Computed values

Calculations on C<sub>4</sub>H<sub>6</sub>S (C2/c, no. 15) with HSE06+D3(BJ) yield an average volume per atom of 10.6 Å^3/atom.

With N12, we obtain for MoRu (R-3m, no. 166) an average volume per atom of 14.5 Å^3/atom.

With PBEsol, we obtain for BiAlCl<sub>6</sub> (R-3, no. 148) an average volume per atom of 24.0 Å^3/atom. When BiAlCl6 (P21/c) is measured, the volume is 29.79 Å³/atom (diffraction).

With r2SCAN, we obtain for TaMoAsSb (Imm2) an average volume per atom of 18.7 Å^3/atom.

Calculations on VPt2Se3Te3 (P3m1) with rev-vdW-DF2 yield an average volume per atom of 23.1 Å^3/atom.

Calculations on SrTl<sub>2</sub>Se<sub>2</sub>O<sub>8</sub> (R-3m, no. 166) with r2SCAN yield an average volume per atom of 16.4 Å^3/atom.

With LDA, we obtain for C<sub>6</sub>H<sub>28</sub>N<sub>6</sub>S<sub>6</sub>Si<sub>2</sub> (P-1, no. 2) (remark: doubtful: the cell isn't fully relaxed) an average volume per atom of 9.4 Å^3/atom.

Calculations on Ti<sub>2</sub>MoCoIr<sub>2</sub>Si<sub>3</sub> (Amm2, no. 38) with PBEsol yield an average volume per atom of 13.6 Å^3/atom.